Computed values

| formula | symmetry | system | method | remark | result | observed |
|---|---|---|---|---|---|---|
| Zn<sub>3</sub>SeTe<sub>2</sub> | P3m1 | - | PBE | - | hole mass (harmonic mean over directions) 0.209 m_e | - |
| Ti<sub>2</sub>NbC<sub>2</sub>N | I4mm | - | PET-OMat-S (machine-learned potential) | - | lowest optical phonon at the zone centre (negative if imaginary) 191.8 cm⁻¹ | - |
| zincblende cadmium sulfide | F-43m | under biaxial strain of +3% in the (001) plane | PBE | doubtful | static dielectric constant 10.7 | unstrained CdS (wurtzite, zincblende): static permittivity 8.9 (300 K) |
| h-boron nitride | P6<sub>3</sub>/mmc | under biaxial strain of +1.2% in the (0001) plane | vdW-DF-cx | - | mean electron effective mass 0.44 electron masses | - |
| CdSc2S4 | I-4 | - | WC | - | elastic constant C33 35.65 GPa; elastic constant C44 13.55 GPa; Poisson's ratio (Hill average) 0.343; longitudinal speed of sound in a polycrystal 3.467 km/s; transverse speed of sound in a polycrystal 1.696 km/s; elastic Debye temperature 193.0 K | - |
| Pb2SnS3 | Immm | - | PET-MAD-S 1.6 (machine-learned potential) | - | volume 26.1 Å³ per atom | - |
| ordered Sr<sub>0.5</sub>Ca<sub>0.5</sub>F<sub>2</sub> | R-3m | - | PET-MAD-S 1.6 (machine-learned potential) | - | volume 14.9 Å³ per atom | - |
| BaPbFeBiO6 | F-43m | spins alternating (001) planes | PBEsol | - | net magnetic moment 0.00 μB per atom | - |
| Ba<sub>3</sub>NiSi<sub>2</sub>O<sub>8</sub> | C2/c | - | r2SCAN | - | net magnetic moment 0.14 μB per atom | - |
| VTiSi<sub>2</sub> | Pmmm | - | PBE | - | bulk modulus 146 GPa | - |
| ordered Cd<sub>0.5</sub>Hg<sub>0.5</sub>S<sub>0.5</sub>Se<sub>0.5</sub> | P3m1 | under uniaxial strain of -1.5% in the [11-20] direction | r²SCAN+D3(BJ) | doubtful: the gap is so narrow that the bands may be crossed or inverted | theoretical band gap 0.13 eV | - |
| K<sub>2</sub>S (potassium sulfide) | Pnma | - | vdW-DF-C09 | - | mean electron effective mass 0.31 electron masses | - |
| CsCl-type LiMg | - | - | LDA | - | volume 18.9 Å³ per atom | - |
| VO (vanadium monoxide) | Cmcm | - | r2SCAN | - | volume 8.6 Å³ per atom | VO (Fm-3m): volume 8.74 Å³/atom (diffraction) |
| ordered W<sub>0.5</sub>Mo<sub>0.5</sub>S<sub>2</sub> | - | 2D form, uniaxial strain ε<sub>xx</sub> = +2%, x ∥ shortest lattice vector | HSE06@PBE | - | theoretical band gap 2.31 eV | - |
| hcp Fe | P63/mmc | +3.38% shear strain between [1-100] and [11-20] | r2SCAN | - | density of states within about 0.2 eV of the Fermi level 1.116 states/eV per atom; mean Fermi velocity 3.963 10⁵ m/s | - |
| TiSi (titanium monosilicide) | Fm-3m | - | PBEsol | - | density of states within about 0.2 eV of the Fermi level 0.301 states/eV per atom; mean Fermi velocity 3.499 10⁵ m/s; Drude plasma energy (mean over directions) 2.446 eV; resistivity times mean free path, ρλ (mean over directions) 35.03 10⁻¹⁶ Ω m² | - |
| Sr<sub>2</sub>ZnN<sub>2</sub> | I4/mmm | under biaxial strain of +2% in the (001) plane | PET-MAD-S 1.6 (machine-learned potential) | - | energy relative to the unstrained cell 6.297 meV/atom; mean in-plane stress, positive in tension 2.540 GPa | - |
| Hf<sub>2</sub>PdH<sub>2</sub> | I4/mmm | under biaxial strain of +1.5% in the (001) plane | SevenNet-l3i5 (machine-learned potential) | - | energy relative to the unstrained cell 1.149 meV/atom; mean in-plane stress, positive in tension 0.948 GPa | - |
| ordered CdSe<sub>0.8</sub>Te<sub>0.2</sub> | I-4m2 | - | PBE | doubtful: it includes the strain energy of another functional's geometry | formation energy -0.57 eV per atom | - |
| ZrNbCu2 | Pmma | - | PET-OMat-S (machine-learned potential) | - | lowest optical phonon at the zone centre (negative if imaginary) 37.09 cm⁻¹ | - |
| ordered In<sub>0.2</sub>Ga<sub>0.8</sub>As | I-4m2 | - | PBEsol | - | volume 23.8 Å³ per atom | - |
| Ti2TaCu3 | P3m1 | at 5 GPa | PBE | - | density of states within about 0.2 eV of the Fermi level 1.026 states/eV per atom | - |
| M'-yttrium tantalate | P2/c | ε = +2% along [010], all other strain components zero | PBE | - | hole mass (harmonic mean over directions) 2.574 m_e; energy relative to the unstrained cell 1.657 meV/atom; uniaxial stress, positive in tension 2.372 GPa | - |